wurtzite CdS in P63mc, at 4 GPa / r²SCAN / V/N 23.9 Å^3/atom [experiment: CdS (P63mc) at ambient pressure: volume = 25.12 Å³/atom (diffraction)]
hexagonal TaN (tantalum mononitride) in P6_3mc, hexagonal / DFT-LDA (remark: doubtful) / mean carrier speed at the Fermi energy 3.367 10⁵ m/s
tetragonal ScAlO3 (scandium aluminate) in I4/mcm, tetragonal / r²SCAN / calculated smallest valence-to-conduction band gap at the same k-point 3.178 eV
cubic barium calcium iridium oxide (Ba2CaIrO6) in Fm-3m, cubic / r²SCAN (remark: not the ground state) / largest local spin magnetic moment μ_spin 0.000 Bohr magnetons
tetragonal lanthanum gallium arsenide (LaGaAs) in I-4m2, tetragonal, ε_biax = -3% in the (100) plane, all other strains zero / PBE+D3(BJ) / average DOS within approximately ±0.2 eV of the Fermi level 0.270 states/eV per atom / ΔE vs. the undeformed cell 23.00 meV atom⁻¹ / ⟨σ∥⟩ (tension positive) -5.734 GPa
trigonal In3GaSe2S2 in P3m1, trigonal, ε_biax = -3% in the (0001) plane, all other strains zero / PBEsol+D3(BJ) / hole eff. mass (directional harmonic avg.) 0.252 m₀
monoclinic IrNiGeSi in Pm, monoclinic / MACE-MPA-0 (machine-learned potential) / formation energy -0.46 eV/atom
InAlO3 in R32 / DFT-LDA / C33 308.8 GPa / C44 89.13 GPa / Poisson's ratio (Hill) 0.307 / longitudinal sound speed in the polycrystalline material 7.501 km s⁻¹ / polycrystalline transverse sound velocity 3.960 km s⁻¹ / Debye temperature (elastic) 605.1 K
monoclinic tin platinum sulfide (SnPtS4) in C2/m, monoclinic / PBE+D3(BJ) / calculated E_gap 0.63 eV
rhombohedral GaBSb2 in R3m, rhombohedral / PW91 (remark: doubtful) / average DOS within approximately ±0.2 eV of the Fermi level 0.045 states/eV per atom
rhombohedral InTe (indium monotelluride) in R3m, rhombohedral / PET-OMat-S+D3(BJ) (machine-learned potential) / V/N 35.2 Å^3/atom [experiment: InTe (Fm-3m): volume = 29.22 Å³/atom (diffraction)]
trigonal AsGaAlP3 in P3m1, trigonal / PET-OMat-S (machine-learned potential) (remark: without LO-TO splitting) / highest Γ-point phonon frequency 439 1/cm
rhombohedral Pd-In compound PdIn2 in R3m, rhombohedral, keeping the AuIn2 lattice / GGA-PBEsol / average DOS within approximately ±0.2 eV of the Fermi level 0.477 states/eV per atom / mean carrier speed at the Fermi energy 7.818 10⁵ m/s
Al2GaAs3 in I-4m2, +3% biaxial strain in the (110) plane / GGA-PBE / calculated E_gap 0.72 eV
tetragonal rubidium potassium oxide (RbKO) in P4/nmm, tetragonal / PBE0@PBE / calculated smallest valence-to-conduction band gap at the same k-point 3.719 eV
monoclinic Ge3Si3N8 in Cc, monoclinic, +2% biaxial strain parallel to (001) / GGA-PBEsol / V/N 11.8 Å^3/atom
orthorhombic Na-Cd compound NaCd in Pmmn, orthorhombic, +2.4% [100] uniaxial strain / MACE-MPA-0 (machine-learned potential) (remark: doubtful: it relaxed to a cell whose proportions differ from the given one's by over 8%) / V/N 26.5 Å^3/atom
tetragonal indium aluminum nitride (In7AlN8) in P-42m, tetragonal / GFN1-xTB (tight binding) / V/N 16.7 Å^3/atom
cubic Pd-Mg compound PdMg2 in Fm-3m, cubic / GGA-PBE / V/N 21.1 Å^3/atom
Mo (molybdenum) / r²SCAN / C44 107.3 GPa / Poisson's ratio (Hill) 0.297 / longitudinal sound speed in the polycrystalline material 6.611 km s⁻¹ / polycrystalline transverse sound velocity 3.549 km s⁻¹ / Debye temperature (elastic) 471.2 K [experiment: C44 = 109.2 GPa (single crystal, 273 K), Poisson's ratio = 0.305 (bcc), longitudinal speed of sound = 6250 m/s, or 6.25 km/s (298 K), transverse speed of sound = 3350 m/s (bcc), Debye temperature = 450 K (bcc)]
monoclinic indium gallium phosphide (InGa5P6) in Cm, monoclinic, -1.5% biaxial strain parallel to (001) / GGA-PBE / unit-cell parameter a 20.21 Å / lattice parameter b 3.887 Å / c 6.891 Å / mass per unit volume 4.205 g cm⁻³ / mean nearest-neighbour distance 2.378 Å / minimum first-shell distance around P 2.339 Å
Ba2YNbO6 in Fm-3m, +5.4% shear strain between [110] and [001] / GGA-PBE / ΔE vs. the undeformed cell 8.219 meV atom⁻¹ / shear stress component 3.635 GPa
tetragonal InTaN2F2 in P-4m2, tetragonal / GGA-PBE / V/N 11.9 Å^3/atom
monoclinic GeSi3C3Sn in C2, monoclinic / PBEsol0 / calculated smallest valence-to-conduction band gap at the same k-point 1.729 eV
cubic Al4Sb3P in P-43m, cubic, uniaxially strained by +3% along [111], zero transverse strain / MACE-MPA-0 (machine-learned potential) / ΔE vs. the undeformed cell 7.795 meV atom⁻¹ / uniaxial normal stress (compression negative) 2.972 GPa
rutile titania / mBJ / hole eff. mass (directional harmonic avg.) 2.473 m₀ [experiment: TiO2 (anatase, I41/amd): hole mass = 0.8 m_e]
orthorhombic titanium vanadium silicide (Ti5V3Si8) in Cmmm, orthorhombic / r²SCAN / maximum distance from Si to its first-shell neighbors 2.882 Å
trigonal scandium vanadium bromide (ScVBr6) in P-31m, trigonal / DFT-LDA / average DOS within approximately ±0.2 eV of the Fermi level 0.777 states/eV per atom / spin polarisation near the Fermi level 100 % / largest local spin magnetic moment μ_spin 1.758 Bohr magnetons
Fe3Co5 in Pmm2 / DFT-LDA / average DOS within approximately ±0.2 eV of the Fermi level 1.046 states/eV per atom / spin polarisation near the Fermi level -68.60 % / largest local spin magnetic moment μ_spin 2.628 Bohr magnetons
orthorhombic CaBr2 (calcium bromide) in Pnnm, orthorhombic, keeping the CaCl2 lattice / GGA-PBEsol (remark: without LO-TO splitting) / highest Γ-point phonon frequency 249 1/cm
orthorhombic PbGeSSe in Pmn2_1, orthorhombic, +1.5% shear deformation between [001] and [100] / GGA-PBEsol (remark: doubtful) / hole eff. mass (directional harmonic avg.) 0.483 m₀
NiSnSe in P213, -3% biaxial strain in the (111) plane / GGA-PBE / V/N 18.4 Å^3/atom